Calculations on HfAl2MgO6 [R32, rhombohedral] with DFT-LDA yield a volume of 9.1 Å³/atom.

Calculations on simple cubic germanium with DFT-LDA yield a volume of 18.5 Å³/atom. In the lab, Ge (Fd-3m) shows a volume of 22.64 Å³/atom (298 K, diffraction).

Calculations on CdZnTe2 [P-4m2, tetragonal] (+3.6% biaxial strain in the (001) plane) with PBEsol+D3(BJ)+U yield a volume of 30.3 Å³/atom.

Calculations on monoclinic barium bismuthate [C2/m, monoclinic] (+2.4% biaxial strain in the (010) plane) with GGA-PBEsol yield a volume of 16.8 Å³/atom. In the lab, unstrained BaBiO3 (C2/m) shows a volume of 16.51 Å³/atom (diffraction).

Calculations on NbWCSi [R3m, rhombohedral] (+1.2% biaxial strain in the (0001) plane) with r2SCAN meta-GGA yield a volume of 13.7 Å³/atom.

With GGA-PBEsol, we obtain for VW2Ge3Si3 [Cm] a volume of 13.9 Å³/atom.

Calculations on Ni9PtFe2 [P4/mmm, tetragonal] with EAM (force field) yield a volume of 11.2 Å³/atom.

With GGA-PBE, we obtain for Ni4GeSi3 [Pm, monoclinic] (+3% biaxial strain in the (001) plane) a volume of 13.0 Å³/atom.